crystal  space group  system  theory  remark  result  experiment
Sn4AlGaRb2  P21  -  strained cells' levels (r2SCAN, without spin-orbit coupling)  -  conduction-band deformation potential 2.2 eV  -
CaB3C3  R32  -  r²SCAN  -  compression modulus 129 GPa  -
Hg2CdS3  C2  (100) surface  r²SCAN  -  γ_surf 0.31 J m-2  -
CaCo6O12  C2/c  -  r2SCAN+U  -  volume 11.4 A^3/atom  -
PdIr2Ru2Li  P4/mmm  -  r²SCAN  -  net spin moment 0.00 Bohr magnetons per atom  -
AlCaGeCl7  P3  -  HSE06  -  theoretical minimum direct energy gap 5.73 eV  -
Bi2O5Te  P1  carriers: electrons  HSE06  -  minimum eigenvalue of the electron effective mass tensor at the HSE06 level 0.56 m₀; largest principal electron effective mass (HSE06) 2.45 m₀; assured electron DOS mass m_de calculated with the HSE06 hybrid functional 0.93 m₀; HSE06 Fermi surface complexity factor for electrons 1.1; assured n-type complexity factor calculated with the HSE06 hybrid functional 1.1; smallest HSE06 direct gap between the first and second conduction bands near the band edge 0.47 eV  -
Lu3AsSeS  Imm2  -  r2SCAN+rVV10  -  theoretical E_gap 0.00 eV  -
WSeS (tungsten sulfide selenide)  R3m  carriers: holes  PBEsol, with HSE06's band energies  -  mobility of holes along the most favourable axis, computed using full matrix elements 800 cm²/Vs; hole mobility μ_h in the ab plane 800 cm²/Vs; mobility of holes in the c direction for tetragonal, trigonal or hexagonal symmetry 360 cm²/Vs; product of the hole mobility and the 3/2 power of the relative DOS effective mass 290 cm²/Vs; hole transport lifetime τ_tr 220 fs; thermopower magnitude at a hole density of 10¹⁸ cm⁻³ from the same model 390 μV/K  -
Mg3YSb5Se6S6(11-1) surface  Cm  -  r²SCAN  -  γ_surf 0.28 J m-2  -
SrAl2O4  C2  (001) surface  r²SCAN  -  γ_surf 1.31 J m-2  -
chalcopyrite beryllium silicon nitride  -  temperature: 300, grain: 2  r²SCAN  -  lattice thermal conductivity along the c axis at 300 K (BTE, r2SCAN) 204.78 W m-1 K-1  -
ZnCa2SiTe  P63/mmc  -  HSE06  -  volume 25.5 A^3/atom  -
Ti7La4Pb4O24  P3  -  r2SCANh  without LO-TO splitting  top zone-centre optical mode 805 1/cm  -
MoTiZnO6(010) surface  Pbcn  -  r²SCAN  -  γ_surf 0.43 J m-2  -
Pt5AgP  P4/mmm  -  Meep, on r2SCAN  -  extinction ratio of the wire grid at 365 nm 26.9 dB; TM transmittance of the wire-grid polarizer at 365 nm 67 %  -
MnS (manganous sulfide)  P63/mmc  (21-30) slab  r²SCAN  -  γ_surf 0.67 J m-2  -
Co4N  Pm-3m  -  r²SCAN  -  density ρ 8.16 g cm⁻³; energy above the lowest-energy combination of other phases 94 meV atom⁻¹; cohesive energy of the solid 4.65 eV/atom; total density of states (TDOS) at E_F 0.98 per eV per atom  -
Sb2Te3 (diantimony tritelluride)  Pnma  -  HSE06  -  theoretical minimum direct energy gap 0.95 eV  -
Zr4O7F  Imm2  -  r²SCAN  -  maximum atomic magnetic moment μ_max 0.19 μB; saturation magnetic polarisation J_s 0.04 T; energy of the lowest non-ferromagnetic order relative to the ferromagnetic state -5 meV per magnetic atom  -
MoAlO4  Cmmm  -  r2SCAN+U  -  theoretical E_gap 1.66 eV  -
HfO(SeO3)  C2/c  -  r2SCAN+D4  -  minimum optical vibrational frequency 47 1/cm; highest optical phonon frequency for q → 0 including the nonanalytic term 959 1/cm; summed width of the hyperbolic frequency windows 669 1/cm; wavenumber of the lowest infrared-active vibration 90 1/cm  -
TiZr2Lu5N8  R-3m  -  r²SCAN  -  E_form -2.00 eV/atom  -
Al2CaAs2  R-3m  -  HSE06+D3  -  net spin moment 0.00 Bohr magnetons per atom  -
AlGeSe3  R-3  -  G0W0@r2SCAN (with r2SCAN's spin-orbit coupling added)  -  theoretical direct bandgap E_g,dir (G0W0 with SOC) 2.61 eV; theoretical ΔE_g (direct minus fundamental, SOC-corrected G0W0) 0.34 eV  -
ordered MgSe0.5S0.5  R-3m  -  r2SCAN+rVV10  -  density ρ 3.51 g cm⁻³; energy above the lowest-energy combination of other phases 16 meV atom⁻¹; cohesive energy of the solid 3.92 eV/atom  -
LaWB4  P6/mmm  (11-22) surface  r²SCAN  -  γ_surf 1.32 J m-2  -
GeVB2O6  R-3  -  r2SCAN+U  -  volume 9.0 A^3/atom  -
WS2  P63/mmc  temperature: 300  r2SCAN+rVV10  -  largest principal value of the r2SCAN BTE lattice thermal conductivity tensor at 300 K 202.37 W m-1 K-1; Tr(κ_L)/3 of the isotopically pure material at 300 K (BTE, r2SCAN functional) 186.57 W m-1 K-1; relative weight of four-phonon processes in the scattering of heat-conducting phonons at 300 K (r2SCAN Boltzmann transport) 4.4 %; mean free path above which phonons carry half of the heat at 300 K (Boltzmann transport, r²SCAN) 371.7 nm; BTE-calculated LTC along the a axis at 300 K using r2SCAN 202.37 W m-1 K-1; lattice thermal conductivity along the b axis at 300 K (BTE, r2SCAN) 202.37 W m-1 K-1  thermal conductivity = 124 W/(m K) (in the basal plane, 295 K)
Zr6Hf5PtS24  P-31m  temperature: 300  r2SCAN+rVV10  -  lattice thermal conductivity along the c axis at 300 K (BTE, r2SCAN) 1.88 W m-1 K-1  -
pyrochlore La2Hf2O7  Fd-3m  -  r²SCAN  -  compression modulus 176 GPa  -
VAl2O5  Cmcm  -  r2SCAN+U  -  volume 10.0 A^3/atom  -